| Formula | Space group | System | Theory | Remark | Result | measured |
|---|---|---|---|---|---|---|
| TiSn₃O₈ | C222, No. 21 | neutral Ti-on-Sn antisite (Ti_Sn) (site 1 of 2), 36 atoms per supercell, pure elements as reference | r²SCAN | doubtful: it includes the strain energy of another functional's geometry | E_f -4.06 eV | - |
| aluminum arsenide (AlAs) | - | (110) face, film thickness 16.2 Å | PBE | - | E_vac − E_CBM 4.29 eV | AlAs (F-43m): electron affinity 3.5 eV (approximate value) |
| SnGe | R3̄m, No. 166 | (0001) face, H-terminated 14.3 Å slab | PBEsol | doubtful: it includes the strain energy of another functional's geometry | E_surf with the bulk solid and H₂ molecules as reference states 0.435 J/m² | - |
| cubic boron antimonide | - | (110) face, film thickness 5.6 Å | HSEsol | doubtful: the run may have ended in a false, metastable or unconverged electronic or spin state | theoretical band-gap energy 0.00 eV | - |
| alpha-NaFeO2-type SrHfN2 | R-3m | (11-20) surface, 4.9 Å film | GLLB-SC | - | theoretical minimum vertical band gap 1.586 eV | - |
| InGa₃Al₂P₆ | P1, No. 1 | neutral vacant Al site (Va_Al) (site 2 of 2), 24 atoms per supercell, pure elements as reference | PBEsol+D3 | doubtful: it includes the strain energy of another functional's geometry | E_f 4.72 eV | - |
| TaNbP₂ | Pc, No. 7 | - | r²SCAN | - | highest Γ-point phonon frequency of the simulation cell 402.4 cm-1 | - |
| nickel trialuminide (NiAl₃) | R3̄m, No. 166 | substitutional Cd on the Al site (Cd_Al) (3-fold site), Cd doping level: 16.7% | PBE | - | DOS near E_F (about ±0.4 eV) 0.436 states/eV per atom | - |
| TiMo | Cmmm, No. 65 | (010) face, film thickness 4.6 Å | r²SCAN | - | workfunction 4.72 eV | - |
| AuZnP3 | C2/m | Al substituting for Zn, 16.7% Al | vdW-DF-C09 | - | DOS near E_F (about ±0.4 eV) 0.258 states/eV per atom | - |
| Na₆SbBi | P6̄m2, No. 187 | (112̄0) face, film thickness 13.6 Å | PBE | - | specific surface energy 0.35 J/m² | - |
| SnGeS₂Se₂ | Pm, No. 6 | - | PBE+D3(BJ) | - | B_0 38 GPa | - |
| Ni4AgCuSnSb | I-4m2 | - | PET-OMat-S (machine-learned potential) | - | atomic volume 14.1 Å³ per atom | - |
| InAl3 | P63/mmc | (0001) surface, 7.7 Å film | PBE | doubtful | DOS near E_F (about ±0.2 eV) 0.537 states/eV per atom | - |
| MgZn4S4Se | Cm | neutral Zn vacancy (site 1 of 4), 30-atom cell | PBEsol | - | average outward displacement of the defect's nearest neighbors -0.169 angstrom; greatest distance moved by any host atom 0.193 angstrom | - |
| Ag₆In₈BiSb | Cm, No. 8 | - | PET-MAD-S 1.6 (machine-learned potential) | - | formation energy 0.02 eV atom⁻¹ | - |
| L12 ScIn₃ | - | (111) face, film thickness 12.9 Å | PBEsol | - | mean NN distance 3.072 angstrom; height difference between the highest and lowest nuclei in the film 10.69 angstrom; shortest nearest-neighbor distance 2.999 angstrom | - |
| ScTi₃N₄ | Pm3̄m, No. 221 | - | rSCAN | - | DOS near E_F (about ±0.4 eV) 0.375 states/eV per atom | - |
| rock-salt BaS | Fm-3m | (110) surface, 9.1 Å film | PET-MAD-S 1.6 (machine-learned potential) | - | specific surface energy 0.72 J/m² | - |
| Ga₃AlN₂P₂ | Cm, No. 8 | - | r²SCAN | - | cell parameter a 11.60 angstrom; b-axis length 3.517 angstrom; cell length c 6.102 angstrom; crystal density 4.424 g/cc; mean NN distance 2.043 angstrom; lattice parameter β (conventional cell) 100.5 ° | - |
| LaNi2Ge2 | I4/mmm | (100) surface, 6.2 Å film | PW91 | - | theoretical band-gap energy 0.00 eV | bulk LaNi2Ge2 (I4/mmm): band gap 0 eV (a metal, no gap) |
| CoNi₂Si₆ | Immm, No. 71 | substitutional Ge on the Si site (Ge_Si) (next to 2 Co and 2 Ni), Ge doping level: 8.33% | PBE | - | cell parameter a 3.837 angstrom; b-axis length 5.419 angstrom; cell length c 11.52 angstrom; average bond length at the dopant site (4 nearest neighbors) 2.388 angstrom; per-atom volume change ΔV/V_0 1.709 % | - |
| cadmium chloride (CdCl₂) | R3̄m, No. 166 | 2D form, number of layers: 1 | PBE | doubtful: it includes the strain energy of another functional's geometry | formation energy -1.14 eV atom⁻¹ | - |
| ilmenite-type lithium niobate | - | (101̄1) face, film thickness 17.3 Å | HSE06@PBE | - | E_vac − E_CBM 3.01 eV | LiNbO3 (R3c): electron affinity 1.5 eV |
| InAl₂P₃ | P3m1, No. 156 | (112̄0) face, film thickness 6.0 Å | r²SCAN | - | specific surface energy 0.94 J/m² | - |
| TiPdSi2 | Pmn21 | (100) surface, 7.8 Å film | PBE | - | specific surface energy 1.11 J/m² | - |
| Ge₄S₂SeTe | Pm, No. 6 | 2D form, number of layers: 1 | rev-vdW-DF2 | - | cleaving energy 0.55 J/m² | - |
| CoNiGeSi | Pmm2 | (110) surface, 8.9 Å film | r2SCAN+rVV10 | doubtful: the cells may differ in a second way, such as a distortion that only some of them made, so their differences needn't come from the stated change | workfunction 4.90 eV | - |
| ScInSi2O7 | C2 | - | PBEsol | - | harmonic mean of the directional hole effective masses 2.231 m_0 | - |
| Cu₃Sn | P6₃/mmc, No. 194 | (0001) face, film thickness 6.5 Å | LDA (VWN) | - | theoretical band-gap energy 0.00 eV | bulk Cu3Sn (Cmcm): band gap 0 eV (metallic, no gap) |
| InGa₂PSb₂ | P3m1, No. 156 | substitutional Ge on the Sb site (Ge_Sb) (next to 3 Ga and 1 In), 1 out of 8 | PBE | - | cell parameter a 4.260 angstrom; cell length c 10.75 angstrom; average bond length at the dopant site (4 nearest neighbors) 2.507 angstrom; per-atom volume change ΔV/V_0 -2.734 % | - |
| Mo₂SSe₂Te | P2₁/m, No. 11 | 2D form, number of layers: 1 | LDA | doubtful | E_vac − E_CBM 4.03 eV | - |